{"formula": "Mg2ZnO3", "sg": "P-6m2", "xc": "PBE", "CBM effective mass [m_0]": 0.29}
{"formula": "CsSn2AsBr2", "sg": "P-6m2", "xc": "r2SCAN", "bulk modulus [GPa]": 30}
{"formula": "NaBiO2", "sg": "P4mm", "xc": "PBE+D3(BJ)", "remark": "doubtful: the cell is unstable against strain in DFT", "single-crystal elastic constant C11 [GPa]": 31.92, "single-crystal elastic constant C12 [GPa]": 166.9, "single-crystal elastic constant C13 [GPa]": 15.21, "single-crystal elastic constant C33 [GPa]": 38.52, "single-crystal elastic constant C44 [GPa]": 11.85}
{"formula": "TiO2-II", "sg": "Pbcn", "xc": "PBEsol0", "computed E_gap [eV]": 4.9, "expt.": "TiO2 (Pbcn): band gap 3.18 eV (powder, nanostructure, valence-loss EELS and UV-VIS diffuse reflectance)"}
{"formula": "CoPd3Cu2Sn6", "sg": "P-3m1", "xc": "PBEsol", "mean atomic volume [A^3/atom]": 19}
{"formula": "SrScSn2Si2", "sg": "Amm2", "case": "-1% biaxial strain in the (001) plane", "xc": "PBEsol", "density of states within about 0.2 eV of the Fermi energy [states/eV per atom]": 0.446, "average in-plane stress (σxx + σyy)/2 (tensile > 0) [GPa]": -1.114}
{"formula": "Cs2CuF6", "sg": "Fm-3m", "case": "uniaxial [111] strain of -2%", "xc": "vdW-DF-cx", "remark": "doubtful", "mean atomic volume [A^3/atom]": 18, "expt.": "unstrained Cs2CuF6 (Fm-3m): volume 19.41 Å³/atom (diffraction)"}
{"formula": "tetragonal SnO", "xc": "SevenNet-0 (machine-learned potential)", "remark": "doubtful: it includes the strain energy of another functional's geometry", "formation energy from the elements [eV/atom]": -1.3, "expt.": "formation enthalpy -68.4 kcal/mol (single crystal, 298 K)"}
{"formula": "Ge2CO2", "case": "sheet, -3% biaxial strain in its plane", "xc": "PBE+D3(BJ)", "IP [eV]": 7.5}
{"formula": "Ta4BC", "sg": "I422", "xc": "PBEsol", "mean atomic volume [A^3/atom]": 13}
{"formula": "NaLiTa2O6", "sg": "R3", "case": "-3% uniaxial strain along [11-20]", "xc": "HSE06@PBE", "computed minimum vertical band gap [eV]": 5.201}
{"formula": "In2AlP2Sb", "sg": "Imm2", "xc": "GW (G0W0@PBEsol)", "computed minimum vertical band gap [eV]": 0.873}
{"formula": "FePtPd2", "sg": "Fm-3m", "case": "at 4 GPa", "xc": "EAM (force field)", "mean atomic volume [A^3/atom]": 13}
{"formula": "Sn5S3Se7", "sg": "Cm", "xc": "PBE+D3(BJ)", "CBM effective mass [m_0]": 0.30}
{"formula": "TiSiO4", "sg": "P2", "case": "-1.5% biaxial strain in the (001) plane, other dimensions held", "xc": "PBEsol", "remark": "doubtful", "CBM effective mass [m_0]": 5.31}
{"formula": "SnTe", "sg": "R-3m", "case": "lattice fixed to that of GeTe", "xc": "PBEsol", "remark": "doubtful", "density of states within about 0.2 eV of the Fermi energy [states/eV per atom]": 0.124}
{"formula": "NbMoN2Br2", "sg": "P-6m2", "xc": "r²SCAN+rVV10", "density of states within about 0.2 eV of the Fermi energy [states/eV per atom]": 0.781}
{"formula": "PbAl2SnO6", "sg": "P4/mmm", "case": "at 1.5 GPa", "xc": "PBEsol", "mean atomic volume [A^3/atom]": 10}
{"formula": "Ta2CrC3", "sg": "Immm", "case": "(001) in-plane biaxial strain of +2%", "xc": "TPSS", "net spin moment [μB per atom]": 0.4}
{"formula": "HfWO4", "sg": "Pmn21", "case": "(001) in-plane biaxial strain of +1.2%", "xc": "PBE", "a [angstrom]": 3.072, "b [angstrom]": 9.936, "c-axis lattice parameter [angstrom]": 4.833, "crystallographic density Dx [g cm⁻³]": 9.599, "avg. NN distance rNN [angstrom]": 2.026, "shortest Hf–X distance (X in the first shell) [angstrom]": 2.059}
{"formula": "ScAsSe2Te2", "sg": "P-6m2", "xc": "r2SCAN", "remark": "doubtful", "density of states within about 0.2 eV of the Fermi energy [states/eV per atom]": 0.657}
{"formula": "HfGeO4", "sg": "P2/c", "xc": "MACE-MPA-0 (machine-learned potential)", "G_VRH [GPa]": 76.83, "Hill Young's modulus EH [GPa]": 199.1, "Poisson's ratio (Voigt–Reuss–Hill average)": 0.296, "polycrystalline longitudinal elastic wave velocity vl [km/s]": 5.640, "polycrystalline shear wave velocity [km/s]": 3.038, "θD from the mean sound velocity [K]": 461.4}
{"formula": "open-framework Si (Si24)", "case": "(001) in-plane biaxial strain of -0.75%", "xc": "HSE06", "computed E_gap [eV]": 1.1, "expt.": "unstrained Si (Cmcm): band gap 1.29 eV (powder, optical absorption edge)"}
{"formula": "cubic Rb2MnF6", "xc": "r2SCAN", "highest spin moment of any atom [μ_B]": 2.787}